{"formula": "Ga1 Ge1 La1 Y1", "sg": "Amm2", "xc": "MACE-MPA-0 (machine-learned potential)", "remark": "without LO-TO splitting", "maximum zone-center phonon frequency (no LO-TO splitting) [1/cm]": 181}
{"formula": "Hf1 Mn3 P2", "sg": "I4mm", "case": "with the lattice vectors of HfTi3P2", "xc": "PBEsol+SOC", "net spin moment [μB per atom]": 1.34}
{"formula": "Cu1 Ta1 Ti1 W1", "sg": "F-43m", "xc": "SCAN+rVV10", "DOS within ~0.2 eV of EF [states/eV per atom]": 0.829, "Fermi velocity averaged over the Fermi surface [10⁵ m/s]": 3.500}
{"formula": "SrZn3Si", "sg": "I4mm", "xc": "DFT-PBEsol", "remark": "without LO-TO splitting", "maximum zone-center phonon frequency (no LO-TO splitting) [1/cm]": 296}
{"formula": "Sc3 Sn1", "sg": "P63/mmc", "xc": "DFT-HSE06", "remark": "without LO-TO splitting", "maximum zone-center phonon frequency (no LO-TO splitting) [1/cm]": 260}
{"formula": "NiAs-type TiAs", "sg": "P63/mmc", "case": "at a pressure of 8 GPa", "xc": "optB88-vdW", "DOS within ~0.2 eV of EF [states/eV per atom]": 0.802, "Fermi velocity averaged over the Fermi surface [10⁵ m/s]": 2.991}
{"formula": "ordered AuAlS0.5Se1.5", "sg": "C2", "xc": "DFT-HSE06", "average nearest-neighbor distance at the 4-coordinate Au site [Å]": 2.716}
{"formula": "ordered RhSn1.5Si0.5", "sg": "Fmm2", "xc": "PET-OMat-S (machine-learned potential)", "mean atomic volume [Å3/atom]": 18.8}
{"formula": "Ca1 Se1 Sn1 Te1", "sg": "Pmm2", "xc": "LAK", "hole effective mass (harmonic mean over directions) [m_e]": 0.088}
{"formula": "Bi1 Cu2 La1 O2 Te2", "sg": "P4mm", "xc": "DFT-r2SCAN", "wavenumber of the lowest-lying optical phonon at the Brillouin zone centre (negative if imaginary) [1/cm]": 11.41}
{"formula": "Ag1 Al1 Ni2 O4", "sg": "I-42m", "xc": "PBEsol+DMFT", "maximum dynamically screened moment of a d shell in the paramagnetic state [μ_B]": 1.910, "largest equal-time local magnetic moment of any d shell [μ_B]": 1.939}
{"formula": "Li3VO4", "sg": "P-43m", "xc": "LAK", "theoretical minimum direct band gap [eV]": 4.208, "experiment": "Li3VO4 (Pmn21): optical gap 3.87 eV (single crystal, UV-visible transmission edge)"}